Simulation summary

[DFT (r2SCAN)] PtSc7W12O48 (space group P1, No. 1) (remark: the magnetic order is undecided): magnetization M = 0.01 μB/atom
[DFT (PBEsol)] Hf3Si2 (space group P4/mbm), (100) surface: surface formation energy = 2.42 J/m2
[an optimally tuned hybrid (PBE-based)] Li2BaSnTe4 (space group I-42m, No. 121): optimally tuned short-range exact-exchange fraction = 34.2 %, quadratic spread of the Wannier function used to tune the functional = 3.46 Å²
[HSEsol] Cd8InAl7Sb8Te8 (space group P1): magnetization M = 0.00 μB/atom
[DFT (r2SCAN)] Tl3Mo10O30 (space group C2/m, No. 12): ρ = 5.44 g/cc, decomposition energy ΔEd (compound minus competing phases) = 13 meV/atom, cohesive energy = 5.44 eV atom⁻¹, total DOS at the Fermi energy = 0.10 per eV per atom
[DFT (r2SCAN)] HfCuGe2 (space group P4/nmm): bulk modulus = 131 GPa
[DFT (PBEsol)] NbCoB2 (410) surface (space group Pnma, No. 62), spin-unpolarized: surface formation energy = 3.45 J/m2
[DFT (r2SCAN)] LiPdPt6 (space group Fm-3m), (331) surface: surface formation energy = 1.91 J/m2
[DFT (r2SCAN)] Nb2FeCo3 (10-12) surface (space group P63/mmc, No. 194): work function = 4.17 eV
[r2SCAN+rVV10] La16TiPd15Sb32 (space group I-42m), (001) surface: surface formation energy = 0.90 J/m2
[DFT (r2SCAN)] Ti3C2 (space group P-3m1), (10-13) surface: surface formation energy = 2.05 J/m2
[r2SCANh] Zn2HfO4 (space group C2/m): magnetization M = 0.00 μB/atom
[r2SCAN+U+rVV10] potassium tetrafluorocuprate(II) (space group Cmce, No. 64): average volume per atom = 15.1 Å³ per atom; vs lab value: volume 15.85 Å³/atom (diffraction)
[DFT (r2SCAN)] NiVTe2 (space group Pmna, No. 53): particle elongation (Gibbs–Wulff construction) = 1.19, dominant facet family's share of the equilibrium crystal shape (ECS) area = 86.8 %
[HSEsol] CaHg3Cd8S12 (space group P1, No. 1): computed Eg^SOC = 1.71 eV, ρ = 5.30 g/cc, decomposition energy ΔEd (compound minus competing phases) = 35 meV/atom
[DFT (r2SCAN)] Cu2CdSnTe3Se (010) surface (space group Cm, No. 8): surface formation energy = 0.46 J/m2
[r2SCAN+rVV10] ordered Rb0.5Na2.5Bi (space group Immm, No. 71): ρ = 3.34 g/cc, decomposition energy ΔEd (compound minus competing phases) = 61 meV/atom, cohesive energy = 1.89 eV atom⁻¹, total DOS at the Fermi energy = 0.01 per eV per atom
[DFT (r2SCAN)] PrCu4Al8 (space group I4/mmm, No. 139), hydrogen interstitial (remark: 4f moments left out): binding energy of a single interstitial H atom = -0.66 eV, partial atomic volume of a single added H atom = 1.6 Å^3, total magnetic moment of the cell with one extra H atom relative to the pristine cell = 0.00 Bohr magnetons
[r2SCAN+U] MgNiO2 (100) surface (space group I41/amd, No. 141): surface formation energy = 1.12 J/m2
[r2SCAN+rVV10] ordered Cd0.875Zn0.125Te (space group F-43m, No. 216), magnesium interstitial (remark: with one Cd atom pushed out of its site, with the framework broken): binding energy of a single interstitial Mg atom = -0.84 eV
[DFT (r2SCAN)] zirconium dialuminide (space group Cmmm, No. 65): magnetization M = 0.00 μB/atom
[DFT (r2SCAN)] CaPd2Cu3 (10-10) surface (space group P6/mmm, No. 191): surface formation energy = 1.37 J/m2
[r2SCAN+U] Ca7CuNi12O32 (space group Cm, No. 8): bulk modulus = 145 GPa
[DFT (r2SCAN)] CaCd2As2 (space group P-3m1, No. 164): ρ = 5.69 g/cc, decomposition energy ΔEd (compound minus competing phases) = -86 meV/atom, cohesive energy = 2.74 eV atom⁻¹; vs lab value: density 5.74 g/cm³ (CaAl2Si2 type, X-ray density, X-ray diffraction)
[DFT (r2SCAN)] Ca16RuSi7O32 (space group P1, No. 1): G = 52 GPa, Young modulus = 135 GPa
[G0W0 from r2SCAN, with the vacuum from r2SCAN] monoclinic strontium orthosilicate (001) surface (remark: about 1.2 eV more on a face of like energy): G0W0 ionization potential = 6.15 eV, electron affinity from one-shot GW = -1.35 eV
[r2SCAN+rVV10] BiHgO3 (space group R-3c, No. 167): bulk modulus = 135 GPa
[r2SCAN+rVV10] Pd2SnSb (space group P-6m2): G = 35 GPa, Young modulus = 96 GPa
[r2SCAN+rVV10] Al6Ge5 (space group R-3c, No. 167): ρ = 3.97 g/cc, decomposition energy ΔEd (compound minus competing phases) = 47 meV/atom, cohesive energy = 3.84 eV atom⁻¹
[DFT (r2SCAN)] lithium strontium orthosilicate (01-12) surface (space group P3121, No. 152): surface formation energy = 1.08 J/m2
[r2SCAN+rVV10] Y4TeS2 (space group Cmcm): ρ = 5.31 g/cc, decomposition energy ΔEd (compound minus competing phases) = 52 meV/atom, cohesive energy = 5.46 eV atom⁻¹, total DOS at the Fermi energy = 0.51 per eV per atom
[DFT (r2SCAN)] Zn7ReO8(O2)4 (space group P1, No. 1): bulk modulus = 55 GPa